First-principles data

At the MACE-MPA-0 (machine-learned potential) level, the scandium phosphide ScP (Fm-3m, No. 225) (constrained to the GaP lattice) shows a bulk elastic modulus of 153 GPa.

Experimentally, MgTiO3 (R-3) has a bulk modulus of 161 GPa (single crystal, high-pressure single-crystal X-ray diffraction). According to MACE-MPA-0 (machine-learned potential), MgTiO3 (R32) (R32 order with 12% unlike pairs) has a bulk elastic modulus of 102 GPa.

According to EAM (force field), MoWAl10 intermetallic (P312, No. 149) has a bulk elastic modulus of 69 GPa.

At the rev-vdW-DF2 level, ZrSn2S6 (P-3m1) shows a bulk elastic modulus of 36 GPa.

At the PET-OMat-S (machine-learned potential) level, HfPdHg2 intermetallic (P4/mmm, No. 123) shows a bulk elastic modulus of 104 GPa.

At the MACE-MPA-0 (machine-learned potential) level, W4Cr9 (R-3m) shows a bulk elastic modulus of 195 GPa.

According to EAM (force field), Co4PtFe (Pmm2) has a bulk elastic modulus of 178 GPa.

At the PET-OMat-S (machine-learned potential) level, Cd2Zn4SeTe5 (P3m1, No. 156) shows a bulk elastic modulus of 39 GPa.

According to MACE-MPA-0 (machine-learned potential), GdAgOTe (P4/nmm, No. 129) has a bulk elastic modulus of 61 GPa.

According to PET-MAD-S 1.6 (machine-learned potential), Zn3SnPb2As3Sb3 (Cm, No. 8) has a bulk elastic modulus of 46 GPa.

According to PET-OMat-S+D3(BJ) (machine-learned potential), ZnGa2SSe3 (P1, No. 1) has a bulk elastic modulus of 44 GPa.

According to DFT-PBEsol, V5Mo2 intermetallic (I4/mmm, No. 139) has a bulk elastic modulus of 219 GPa.